InGaPAs (Pmm2), -0.5% biaxial strain in the (100) plane by HSE06@PBE => theoretical lowest direct band-gap energy E_dir 0.817 eV
W2MoS6 (P3m1) by HSE06@PBE => theoretical lowest direct band-gap energy E_dir 2.050 eV
Ge3SiO8 (C2/m), -2.4% uniaxial strain along [100] by HSE06 => theoretical lowest direct band-gap energy E_dir 4.431 eV
GeSi11 (No. 25), +3% strain applied along the [010] axis by optB88-vdW => theoretical lowest direct band-gap energy E_dir 0.514 eV
YLuAl2O6 (No. 164) by PBEsol => theoretical lowest direct band-gap energy E_dir 3.849 eV
Cs2FI (No. 166) by revPBE+D3(BJ) => theoretical lowest direct band-gap energy E_dir 3.836 eV
YLuO3 (P3m1) by AM05 => theoretical lowest direct band-gap energy E_dir 4.523 eV
SnPt2S6, two-dimensional (2D) nanosheet by r2SCAN => theoretical lowest direct band-gap energy E_dir 2.192 eV
GeSi5C6 (No. 156), -1.5% strain applied along the [11-20] axis by HSE06@PBE => theoretical lowest direct band-gap energy E_dir 4.079 eV
HfSnTe4 (No. 82), (001) in-plane biaxial strain of +2.4% by PBEsol => theoretical lowest direct band-gap energy E_dir 0.563 eV
Na3LiS4 (P-3m1) by GW (G0W0@PBE) => theoretical lowest direct band-gap energy E_dir 2.934 eV
HgBrI (No. 115), cell parameters taken from HgClI by RPBE+D3 => theoretical lowest direct band-gap energy E_dir 0.903 eV; vs experiment: unstrained HgBrI (alloy, Cmc21): band gap 2.7 eV (approximate absorption edge from UV-vis diffuse reflectance)
h-BN (No. 194), -3% strain applied along the [1-100] axis by HSE06@PBE => theoretical lowest direct band-gap energy E_dir 4.902 eV; vs experiment: BN (hexagonal (layered), P63/mmc): smallest direct gap 6.42 eV (film, 300 K, photocurrent excitation spectroscopy)
ordered Mg0.5Zn0.5O (No. 160) by HSEsol => theoretical lowest direct band-gap energy E_dir 3.278 eV; vs experiment: Mg0.5Zn0.5O (alloy, P63mc): band gap 4.5 eV (film)
Hf3Si3N8 (No. 44), at 4 gigapascals by r2SCAN => theoretical lowest direct band-gap energy E_dir 2.587 eV
β-GaSe (No. 194), (0001) in-plane biaxial strain of -0.75% by r2SCAN0 => theoretical lowest direct band-gap energy E_dir 2.873 eV; vs experiment: unstrained GaSe (P63/mmc): smallest direct gap 1.97 eV (powder, diffuse reflectance)
chalcopyrite CuAlTe2 by LDA => theoretical lowest direct band-gap energy E_dir 1.252 eV; vs experiment: band gap 2.06 eV (chalcopyrite, 300 K)
TaNbO5 (No. 6), +2% strain applied along the [100] axis by HSE06@PBE => theoretical lowest direct band-gap energy E_dir 4.500 eV
AlAsO4 (I-4), +1.6% biaxial strain in the (001) plane, other dimensions held by HSE06@PBE => theoretical lowest direct band-gap energy E_dir 6.304 eV
hexagonal BaTiO3, -1% strain applied along the [1-100] axis by PBE => theoretical lowest direct band-gap energy E_dir 1.854 eV; vs experiment: unstrained BaTiO3 (P4mm): smallest direct gap 3.05 eV (298 K, optical absorption)
ordered Ge0.2Si0.8C (No. 8) by HSE06@PBE => theoretical lowest direct band-gap energy E_dir 2.947 eV
YScO3 (No. 156), at 4.5 gigapascals by B3LYP => theoretical lowest direct band-gap energy E_dir 6.158 eV
3C-SiC, (001) in-plane biaxial strain of -2% by GW (G0W0@LDA) => theoretical lowest direct band-gap energy E_dir 5.698 eV; vs experiment: unstrained SiC (cubic, F-43m): smallest direct gap 6.0 eV (300 K)
Mg2ZnO3 (No. 71), +4.5% biaxial strain in (001), no Poisson relaxation by PBE0@PBE => theoretical lowest direct band-gap energy E_dir 5.006 eV